Computed values

## NbAg8 (No. 139)
DFT-PBEsol results
bulk modulus: 126 GPa

## SrZrSbPO8 (No. 8), on the lattice of SrZrSbAsO8
DFT-HSE06 results
mean distance to the nearest neighbour: 1.789 Å
mean distance from the P site to its 4 nearest neighbours: 1.547 Å

## In2PbCl2Br2 (No. 12), +2.4% biaxial strain in the (001) plane, other dimensions held
r2SCAN+rVV10 results
hole mass (harmonic mean over directions): 0.835 m_e
energy relative to the unstrained cell: 5.233 meV/atom
mean in-plane stress, positive in tension: 0.989 GPa

## TaTiSi4 (No. 13), +0.75% biaxial strain in the (100) plane
PET-OMat-S (machine-learned potential) results
energy relative to the unstrained cell: 1.722 meV/atom
mean in-plane stress, positive in tension: 2.531 GPa

## GeHf4C4Sn (No. 82)
DFT-r2SCAN results
formation energy: -0.07 eV per atom

## C2Cl4N3P (No. 63), -3% uniaxial strain along [001], other dimensions held
HSE06+D3 results
mean distance to the nearest neighbour: 1.552 Å
shortest distance from Cl to its first shell of neighbours: 1.719 Å
longest distance from Cl to its first shell of neighbours: 1.962 Å

## GaB5N4P2 (P-6m2)
evGW0@r2SCAN results
calculated band gap: 1.49 eV

## MnSn2 (manganese distannide) (No. 140)
DFT-r2SCAN results
net magnetic moment: 1.14 μB per atom

## Heusler Ni2CuSn, +1% uniaxial strain along [110]
PET-OMat-S (machine-learned potential) results
volume: 13.3 Å³ per atom
measured: unstrained Ni2CuSn (Fm-3m): volume = 13.05 Å³/atom (diffraction)

## Sr2Pd2Al (No. 43), -1% biaxial strain in the (001) plane
DFT-r2SCAN results
density of states within about 0.2 eV of the Fermi level: 0.514 states/eV per atom
energy relative to the unstrained cell: 1.587 meV/atom
mean in-plane stress, positive in tension: -0.990 GPa

## ordered Cd0.75Zn0.25Se (No. 160)
rVV10 results
mean electron effective mass: 0.04 electron masses

## Ag2Zn3Al3 (No. 155)
DFT-PBEsol results
remark: without LO-TO splitting
highest zone-center phonon frequency: 368 cm⁻¹